1. rorisite (CaFCl): DFT-LDA orientationally averaged electronic relative permittivity εr,∞ 3.112, long-wavelength index of refraction (isotropic average) 1.764, signed birefringence (nε − nω) -0.033 [observed: refractive index = 1.668 (at 589 nm, in the basal plane)]
2. CSi2 (P-3m1): PET-MAD-S 1.6 (machine-learned potential) volume 13 A^3/atom
3. ordered WS1.75Se0.25 (No. 156), uniaxially strained by -2% along [11-20]: optB88-vdW calculated direct gap Eg,dir 1.407 eV
4. ordered SnGe1.5Si0.5N4 (No. 5), +3.6% (001) biaxial strain: PBE0@PBE calculated direct gap Eg,dir 2.604 eV
5. R8 elemental silicon (No. 148): GGA-PBEsol (remark: doubtful) ΘD (elastic) 624.8 K [observed: Si (Fd-3m): Debye temperature = 640 K]
6. Sc2ZnSnO6 (No. 187), at the lattice parameters of Sc2CdSnO6: GGA-PBEsol calculated E_gap 0.2 eV
7. lanthanum lutetium oxide (LaLuO3) (No. 156): RPBE (remark: doubtful) hole effective mass mh* harmonically averaged over directions 1.166 mₑ
8. TiGeO4 (Cmmm): PET-OMat-S+D3(BJ) (machine-learned potential) volume 10 A^3/atom
9. ordered In0.5Ga0.5N (No. 8), uniaxially strained by -0.8% along [100]: GGA-PBE volume 14 A^3/atom
10. wolframite-type magnesium wolframate, -2% (010) biaxial strain: GGA-PBEsol me* 1.84 mₑ
11. ZrPI, ultrathin sheet, in-plane εxx = εyy = +3%: HSE06@PBE (remark: doubtful) EA 4.3 eV
12. Ca2H3NO6 (P-62m): MACE-MPA-0 (machine-learned potential) heat of formation -1.7 eV per atom
13. ScTiC2 (No. 166): LAK DOS near EF (about ±0.2 eV) 0.423 states/eV per atom, mean magnitude of the group velocity on the Fermi surface 6.011 10⁵ m/s
14. Ni3S4 (Fd-3m): GGA-PBEsol heat of formation -0.5 eV per atom [observed: formation enthalpy = -301.2 kJ/mol (298 K)]
15. NiAs-type PtSb (No. 194): GGA-PBE volume 21 A^3/atom [observed: volume = 20.20 Å³/atom (diffraction)]
16. Co3NiSi8 (No. 139): PET-OMat-S (machine-learned potential) volume 13 A^3/atom